[PBEsol] rhombohedral CdGaSbSe [R3m] (remark: doubtful: the gap is so narrow that the bands may be crossed or inverted): calculated Eg = 0.10 eV
[r²SCAN] orthorhombic MgNiAl2 [Cmcm]: E_f = -0.38 eV atom⁻¹
[HSEsol] cubic barium fluorotitanate [Fm-3m]: calculated Eg = 7.38 eV
[LAK] Zr2SeS [Imma] (remark: doubtful: it includes the strain energy of another functional's geometry): mixing enthalpy with respect to P4/nmm ZrS and P4/nmm ZrSe = 25.07 meV/atom
[r²SCAN] monoclinic Ca3NbO4 [P2/c]: mass per unit volume = 4.548 g/cc, mean nearest-neighbour distance = 2.292 Å, lattice parameter a = 5.836 Å, lattice parameter b = 6.666 Å, unit cell dimension c = 5.499 Å, conventional unit-cell parameter β = 108.9 degrees
[PBEsol] RbKS [F-43m]: Voigt–Reuss–Hill shear modulus = 8.46 GPa, Hill-averaged Young's modulus = 22.11 GPa, single-crystal elastic constant C11 = 33.60 GPa, single-crystal elastic constant C12 = 11.72 GPa, single-crystal elastic constant C44 = 7.12 GPa
[LDA] monoclinic KCP [Cc] (remark: doubtful): hole effective mass mh* harmonically averaged over directions = 6.497 m_e
[HSE06+D3(BJ)] cinnabar (mercuric sulfide) [P3_221]: calculated Eg = 2.08 eV; vs experiment: band gap = 2.0 eV
[r²SCAN] monoclinic RhPt2Al2 [C2/m]: average volume per atom = 15.0 Å^3/atom
[HSEsol] tetragonal IrNi2MgB [P4/mmm]: calculated Eg = 0.00 eV
[PBEsol] half-Heusler VFeSb, +1% strain applied along the [001] axis: mass per unit volume = 8.064 g/cc, mean nearest-neighbour distance = 2.482 Å, shortest V–neighbor distance in the first coordination shell = 2.482 Å, longest V–neighbour distance in the first coordination sphere = 2.482 Å, mean transverse normal strain = -0.264 %
[DD-PBE0] tetragonal ordered SrS0.5Te0.5 [P4/mmm], cell parameters taken from Ba2STe: calculated Eg = 3.40 eV
[PBEsol] Li2YScSe2S2 [P2/m]: average high-frequency dielectric constant = 7.233, mean long-wavelength refractive index = 2.689
[TPSS] L12 TiIr3 [Pm-3m]: near-Fermi-level density of states (DOS, window half-width ≈ 0.2 eV) = 0.683 states/eV per atom, average electron speed at the Fermi level = 4.734 10⁵ m/s
[sX-LDA] cubic BaSrZnSeO6 [F-43m] (remark: doubtful: the cell and its end members may not have kept one structure): mixing enthalpy with respect to Fm-3m Ba2ZnSeO6 and Fm-3m Sr2ZnSeO6 = 10.91 meV/atom
[rVV10] AlB2-type scandium diboride (remark: without LO-TO splitting): highest phonon wavenumber at q = 0 (without LO–TO splitting) = 737 cm⁻¹
[r²SCAN] orthorhombic La2PtCu [Amm2]: near-Fermi-level density of states (DOS, window half-width ≈ 0.2 eV) = 0.890 states/eV per atom, average electron speed at the Fermi level = 3.857 10⁵ m/s
[HSE06] cubic Li2TiTeO6 [Fm-3m]: calculated direct band gap = 3.772 eV, median of the optical transition energies = 9.640 eV; vs experiment: Li2TiTeO6 (Pnn2): band gap = 3.67 eV
[HISS] ZnScS2 [R-3m]: incompressibility = 67 GPa
[r2SCAN+D3(BJ)-ATM] trigonal CsPdO6Br [P312] (remark: without LO-TO splitting): highest phonon wavenumber at q = 0 (without LO–TO splitting) = 667 cm⁻¹
[B3LYP] orthorhombic GaAl2P3 [Imm2], +2% strain applied along the [100] axis: calculated Eg = 2.79 eV
[PET-OMat-S (machine-learned potential)] trigonal Cd3ZnS2Se2 [P3m1]: E_f = -0.65 eV atom⁻¹
[r²SCAN] monoclinic Ge3Si6C [Cm], -1.5% strain applied along the [001] axis: average volume per atom = 18.6 Å^3/atom
[r2SCAN+SOC] monoclinic Zr6Al2GaC3 [C2/m], (001) in-plane biaxial strain of -1%: average volume per atom = 16.9 Å^3/atom
[DSH] orthorhombic Sn2OFBr [Cmme], +3.6% [010]/[001] shear strain: calculated Eg = 2.95 eV
[r²SCAN] tetragonal Pb5SSe3Te [I4mm]: calculated direct band gap = 0.733 eV
[HSE06] tetragonal YGaAl2 [P4/mmm] (remark: doubtful): average electron speed at the Fermi level = 7.253 10⁵ m/s
[r²SCAN] AlN [R3m], -0.8% uniaxial strain along [0001]: lowest zone-center optical phonon frequency (negative if imaginary) = 146.0 cm⁻¹, mean κ_lat (T = 300 K) = 232.5 W/(m·K), lattice thermal conductivity perpendicular to the c axis at 300 K = 256.7 W/(m·K), average κL at 300 K (isotopically pure) = 232.8 W/(m·K); vs experiment: unstrained AlN (P63mc): thermal conductivity = 180 W/(m K) (ceramic, sintered); unstrained AlN (phase not stated): thermal conductivity = 180 W/(m K) (ceramic, sintered with 8% Y2O3, yttrium aluminate second phase)
[MACE-MPA-0 (machine-learned potential)] SnMg3O4 [P-4m2]: E_f = -2.26 eV atom⁻¹
[PBEsol] TiRu2PtAl2 [Cmmm] (remark: without LO-TO splitting): highest phonon wavenumber at q = 0 (without LO–TO splitting) = 350 cm⁻¹
[optB88-vdW] MgSnO3 [P21/m]: calculated Eg = 1.47 eV; vs experiment: MgSnO3 (phase not stated): optical gap = 3.38 eV (film, direct allowed, spray-deposited from 1:1 Mg:Sn solution, annealed at 500 C, Tauc plot)
[r2SCAN+D3(BJ)] Zr2Sn3S7Se3 [P3m1]: incompressibility = 35 GPa